DFT results

Task: estimate the r2SCAN0 result for beta-manganese sulfide.
Answer: V/N 22 Å^3/atom
When MnS (F-43m) is measured, the volume is 21.95 Å³/atom (diffraction).

Q: What does HSEsol give for CuSO<sub>4</sub>·5H<sub>2</sub>O (P-1)?
A: The formation energy is -1.2 eV per atom.
Experiment gives it a formation enthalpy of -2280 kJ/mol for CuSO4(H2O)5 (triclinic).

Task: estimate the DFT (LDA) result for LaCoGe<sub>3</sub> (I4mm).
Answer: net spin moment 0.0 μB/atom

Task: estimate the optB86b-vdW result for thallium(I) sulfide (R3).
Answer: V/N 29 Å^3/atom
Measurements on Tl2S (R3) find a volume of 28.71 Å³/atom (diffraction).

Q: What does AM05 give for Cr7C3 (Pnma)?
A: The length of lattice vector a is 4.433 Å, the unit-cell edge length b is 6.851 Å and the c-axis length is 11.922 Å.
Experiment gives Cr7C3 (Pnma) a = 4.526, b = 7.01, c = 12.142 Å (diffraction, on the paper's own axes).

Q: What does r2SCANh give for Na3Li(SO4)2·6H2O (R3c)?
A: The V/N is 9 Å^3/atom.

Task: estimate the HSE06+D3 result for alpha-manganese orthosilicate (remark: D3 may have made this false; in its own antiferromagnetic order).
Answer: net spin moment 0.0 μB/atom

Q: What does MS2 give for rock-salt lanthanum monoselenide?
A: The length of lattice vector a is 6.060 Å.
As measured, LaSe (Fm-3m) has a = 6.066 Å (NaCl type).

Q: What does AM05 give for gadolinium hexaboride (Pm-3m)?
A: The computed band gap E<sub>g</sub> is 0.0 eV.

Task: estimate the rVV10 result for W5Si3-type pentavanadium trisilicide.
Answer: V/N 13 Å^3/atom
As measured, it has a volume of 13.21 Å³/atom (diffraction).

Task: estimate the PBE+D3 result for chalcopyrite zinc tin phosphide.
Answer: clamped-ion dielectric permittivity ε(∞) 12.1
Experiment gives it an electronic permittivity of 8.08 (chalcopyrite, 300 K).

Task: estimate the HSEsol result for α-strontium phosphate.
Answer: V/N 12 Å^3/atom
In the lab, it shows a volume of 12.76 Å³/atom (diffraction).

Q: What does PBE0 give for double perovskite Sr<sub>2</sub>YbNbO<sub>6</sub>?
A: The computed minimum direct band gap is 5.70 eV.

Task: estimate the DFT-HSE06 result for alpha-magnesium orthosilicate.
Answer: length of lattice vector a 10.204 Å, unit-cell edge length b 5.978 Å and c-axis length 4.749 Å
Measurements on Mg2SiO4 (Pnma) find a = 10.207, b = 5.984, c = 4.754 Å (diffraction, on the paper's own axes).

Task: estimate the DFT-r2SCAN result for hexagonal lutetium manganite (P6<sub>3</sub>cm).
Answer: formation energy -3.0 eV per atom

Q: What does RPBE give for tetragonal pentamolybdenum trisilicide (I4/mcm)?
A: The net spin moment is 0.0 μB/atom.

Q: What does HSE06 with spin-orbit coupling give for BaSnS<sub>2</sub> (P2<sub>1</sub>/c) (based on the r²SCAN-rVV10 crystal structure)?
A: The computed minimum direct band gap is 2.53 eV.
In the lab, it shows a band gap of 2.4 eV (monoclinic).

Q: What does BEEF-vdW give for cadmium oxide (Fm-3m)?
A: The TO phonon frequency at Γ is 228 1/cm.
In experiments on it, the zone-centre TO phonon is 270 cm⁻¹ (cubic).

Q: What does RPBE give for SmPO4 (P21/c) (remark: of the electrons alone, at long wavelengths)?
A: The optical refractive index is 1.85 and the birefringence is 0.0897.

Q: What does B3LYP give for SrMg<sub>3</sub>SiN<sub>4</sub> (I4<sub>1</sub>/a) (r2SCAN-optimized structure)?
A: The computed band gap E<sub>g</sub> is 4.3 eV.
When it is measured, the optical gap is 3.9 eV (tetragonal, UCr4C4-type).

Task: estimate the revPBE result for AlB2-type uranium diboride.
Answer: spin moment of uranium 0.00 Bohr magnetons

Q: What does OFR2 give for antifluorite magnesium germanide?
A: The bulk modulus B is 56 GPa.
Experimentally, it has a bulk modulus of 54.6 GPa (Voigt average from measured stiffnesses).

Q: What does r2SCANh give for perovskite potassium cobalt fluoride?
A: The spin moment of cobalt is 2.62 Bohr magnetons.
Measurements on KCoF3 (Pm-3m) find an ordered moment of 3.3 μB (perovskite, for Co).

Q: What does GLLB-SC give for B6P (R-3m) (on the r2SCAN structure)?
A: The computed minimum direct band gap is 3.84 eV.